DFT results

- rhombohedral cesium iodate (CsIO₃) (space group R3m): HSE06 hybrid DFT volume per atom 21 Å3/atom; vs measured: volume = 20.37 Å³/atom (296 K, diffraction)
- triclinic Ba2 Ni2 O7 S1 Sr4 (space group P1̄): DFT (PBEsol) volume per atom 18 Å3/atom
- hexagonal Ca1 Ge1 Rh3 Si1 (space group P6̄m2): HSE06 hybrid DFT volume per atom 17 Å3/atom
- rhombohedral Au3 Rb1 Si1 (space group R3m): HSE06 hybrid DFT volume per atom 24 Å3/atom
- trigonal Cd1 Cl6 K1 Sb1 (space group P312), biaxially strained by -3% in the (0001) plane: HISS+SOC volume per atom 31 Å3/atom
- tetragonal Ag1 Ga1 Mg2 Te4 (space group I4̄2m): DFT (PBEsol) volume per atom 32 Å3/atom
- BaPtBiO6 (space group P312): DFT (PBEsol) volume per atom 16 Å3/atom
- tetragonal Mo4 Nb3 V1 (space group P4/mmm): r2SCAN meta-GGA volume per atom 16 Å3/atom
- hexagonal Ba2 Si1 Zn3 (space group P6̄m2): optPBE-vdW volume per atom 28 Å3/atom
- tetragonal Br2 Cl4 Cs2 Ru1 (space group I4/mmm): r2SCAN meta-GGA volume per atom 32 Å3/atom
- orthorhombic tantala (Ta₂O₅) (space group Pmmn), biaxially strained by +1.6% in the (100) plane: PET-OMAD-S (machine-learned potential) volume per atom 14 Å3/atom; vs measured: unstrained Ta2O5 (Pmmm): volume = 12.73 Å³/atom (diffraction)
- 4H-ZnS (space group P63mc): r2SCAN meta-GGA volume per atom 20 Å3/atom; vs measured: volume = 19.81 Å³/atom (4-layer polytype, diffraction)
- Rb4BeP2 (space group R-3m): DFT-LDA volume per atom 33 Å3/atom
- A15 V₃Au (space group Pm3̄n), biaxially strained by +1.6% in the (110) plane: r2SCAN meta-GGA volume per atom 14 Å3/atom; vs measured: unstrained V3Au (Pm-3m): volume = 15.57 Å³/atom (diffraction)
- 2H-vanadium diselenide: r2SCAN+rVV10 volume per atom 21 Å3/atom
- tetragonal As4 Ge2 Hg1 Mg1 (space group I4̄), -1.2% strain applied along the [001] axis: HSE06 hybrid DFT volume per atom 25 Å3/atom
- tetragonal Hf4 Nb4 Ni1 Pd3 (space group I4mm): SevenNet-0 (machine-learned potential) volume per atom 18 Å3/atom
- monoclinic As1 B5 Bi2 P2 (space group C2): optB86b-vdW volume per atom 15 Å3/atom
- InAl3P2Sb2 (space group Cm), -1% biaxial strain in the (001) plane: DFT-LDA volume per atom 25 Å3/atom
- orthorhombic Hf1 Nb3 Sn2 (space group Amm2): MACE-MPA-0 (machine-learned potential) volume per atom 20 Å3/atom
- orthorhombic Cu1 Ir2 Rh1 (space group Pmm2): PET-OMat-S (machine-learned potential) volume per atom 14 Å3/atom
- rock-salt lead(II) telluride (space group Fm3̄m): DFT (PBEsol) volume per atom 33 Å3/atom; vs measured: volume = 33.61 Å³/atom (298 K, diffraction)
- orthorhombic Ga2 Y1 (space group Cmcm): HSE06 hybrid DFT volume per atom 21 Å3/atom; vs measured: Ga2 Y1 (P6/mmm): volume = 21.05 Å³/atom (diffraction)
- InGa2BSb4 (space group Pm), +1% biaxial strain in the (001) plane: MACE-MPA-0 (machine-learned potential) volume per atom 29 Å3/atom